BaSrTi2O6 (P4/mmm)
functional: HSE06
theoretical band gap: 3.1 eV
experiment: BaSrTi2O6 (alloy, Pm-3m): band gap 3.46 eV (film, optical absorption edge)